- B2 ruthenium monoaluminide (space group Pm3̄m): GGA-PBEsol volume 13 A^3/atom [experimental value: volume 13.39 Å³/atom (diffraction)]
- orthorhombic Ca₃MgTiN₄ (space group Pnna): r2SCAN with independent particles and HSE06's gap, where absorption reaches 1 per μm threshold energy hν for an absorption coefficient of 1 per micron 3.48 eV